Calculated properties

crystal & space group & theory & result \\
\hline
ordered CuInTe₀.₅S₁.₅ & C2 & r²SCAN & volume 23 Å³/atom \\
CaFeO₄ & I4₁/a & r²SCAN+U & shear modulus 35 GPa; Young's modulus 94 GPa \\
RuIr₈(NH₃)₂(AsS)₈(S₂) & P2₁/c & rev-vdW-DF2 & volume 14 Å³/atom \\
SrAlSiN₃ & Cc & an estimate of Ce³⁺'s light (r²SCAN+U ΔSCF and a learned potential's force constants) & estimated Stokes shift of Ce³⁺ 0.51 eV; estimated width of each of Ce³⁺'s two emission bands at 300 K 283 meV \\